DFT results

At the DFT-PBEsol level, CuV5C2 in Immm, no. 71 shows a mean atomic volume of 11 Å^3/atom.
According to DFT-r2SCAN, Ag5SbS4 in C2/m, no. 12 has a mean atomic volume of 20 Å^3/atom. Measurements on Ag5SbS4 (Cmc21) find a volume of 20.87 Å³/atom (diffraction).
At the GFN1-xTB (tight binding) level, ordered InP0.8Sb0.2 in I-4m2, no. 119 (+0.75% axial strain in the [001] direction) shows a mean atomic volume of 28 Å^3/atom.
At the DFT-r2SCAN level, guanajuatite (Bi2Se3) (-0.75% axial strain in the [010] direction) shows a mean atomic volume of 30 Å^3/atom. In experiments on unstrained Bi2Se3 (Pnma), the volume is 28.11 Å³/atom (diffraction).
At the MACE-MPA-0 (machine-learned potential) level, RuU2C2 in I4/mmm, no. 139 shows a formation energy per atom of -0.3 eV atom⁻¹.
At the DFT-r2SCAN level, V2C in P-3m1 (remark: doubtful) shows a mean Fermi speed of 2.221 10⁵ m/s.
At the TPSSh level, BaPbTe2 in P4/mmm shows a mean atomic volume of 39 Å^3/atom.
At the PET-OMat-S (machine-learned potential) level, Cs2BaCd2Se4 in C2/m shows a mean atomic volume of 37 Å^3/atom.
At the DFT-r2SCAN level, Pt4Co2PdNi in Amm2 shows a density of states within about 0.2 eV of the Fermi energy of 0.924 states/eV per atom, a spin polarisation near the Fermi level of -53.44 % and a maximum spin magnetic moment on a single atom of 2.285 μB.
According to DFT-r2SCAN, Ni2Te3 in R-3, no. 148 has a mean atomic volume of 21 Å^3/atom.
According to MACE-MPA-0 (machine-learned potential), Cu2PtNiAl4 in P4/mmm has a mean atomic volume of 13 Å^3/atom.
According to PBEsol+DMFT, FeNi2 in P2/m, no. 10 has a largest long-lived d-shell local moment in the paramagnetic state of 2.197 μB and a largest instantaneous d-shell magnetic moment of 2.564 μB.
At the DFT-HSE06 level, Ga2AuAgS8 in P-1, no. 2 (remark: doubtful: it includes the strain energy of another functional's geometry) shows a formation energy per atom of -0.1 eV atom⁻¹.
According to PBEsol+DMFT, Sc3Hf2TaCo6 in Cmmm has a calculated VBM–CBM gap of 0.0 eV.
According to DFT-PBEsol, Ni5Co3Mn2 in P4/mmm, no. 123 has a formation energy per atom of 0.0 eV atom⁻¹.
At the DFT (LDA) level, NpAsS in P4/nmm, no. 129 ((001) biaxial strain, ε∥ = +1.5%, ε⊥ = 0) shows a net spin moment of 1.2 Bohr magnetons per atom.
At the DFT-r2SCAN level, Rb4HClBr2 in P2/m, no. 10 shows a mean atomic volume of 37 Å^3/atom.
According to DFT-PBEsol, X2-Y2SiO5 in C2/c, no. 15 ((001) biaxial strain, ε = +1%) has an energy relative to the unstrained structure of 1.567 meV per atom and a mean biaxial stress (tension positive) of 2.158 GPa.
At the DFT-PBEsol level, Au2Nb in P6/mmm, no. 191 ((0001) biaxial strain, ε = +3%) shows a mean atomic volume of 18 Å^3/atom. Measurements on unstrained Au2Nb (P6/mmm) find a volume of 16.69 Å³/atom (diffraction).
According to HSE06+BSE, CaHfN2O8 in P-3 has a binding energy Eb of the lowest-energy direct exciton of 1.226 eV, an optical gap (lowest bright exciton) of 4.360 eV and a refractive index at 589 nm including excitonic effects of 1.935.
According to r²SCAN+D3(BJ), C6H13ClN2 in Cmc21, no. 36 (P = 2 GPa) (remark: doubtful: two programs disagree under rVV10) has an effective mass of electrons of 1.10 mₑ.
According to DFT-r2SCAN, SnGe5Se5Te in P3m1, no. 156 has an a-axis length of 4.011 Å, a c lattice constant of 21.60 Å, a theoretical density of 5.541 g cm⁻³ and a ⟨dNN⟩ of 2.696 Å.
At the DFT-HSE06 level, AlNiCoSi2 in P2/c, no. 13 (remark: doubtful: it includes the strain energy of another functional's geometry) shows a formation energy per atom of -0.5 eV atom⁻¹.
According to r²SCAN+D3(BJ), ReW3S7Te in P3m1, no. 156 has a mean atomic volume of 19 Å^3/atom.
At the DFT-PBEsol level, SrZn2Sn2 in P21/m shows a density of states within about 0.2 eV of the Fermi energy of 0.196 states/eV per atom.
According to DFT-r2SCAN, Hg2PdK2Cl8 in C2/m, no. 12 ((100) biaxial strain, ε∥ = +3%, ε⊥ = 0) (remark: doubtful) has an effective mass of electrons of 1.78 mₑ.
At the DFT (LDA) level, C4H3N3 in Pc, no. 7 (+4.5% strain along [001], no Poisson relaxation) shows an effective mass of electrons of 2.86 mₑ.
At the DFT-PBEsol level, W4Al in I4/m, no. 87 shows a bulk elastic modulus of 268 GPa.
At the DFT-PBEsol level, La6BiSe8 in Fm-3m (remark: without LO-TO splitting) shows a highest-frequency Γ mode without LO–TO splitting of 186 1/cm.
At the DFT-PBEsol level, SnGeO3 in Cmcm shows an effective mass of electrons of 0.52 mₑ.
At the DFT-r2SCAN level, MoRbO3Cl in P21/m, no. 11 shows a mean atomic volume of 23 Å^3/atom.
According to DFT-PBEsol, TiGeO4 in I41/amd, no. 141 (remark: doubtful) has a ⟨dNN⟩ of 1.783 Å.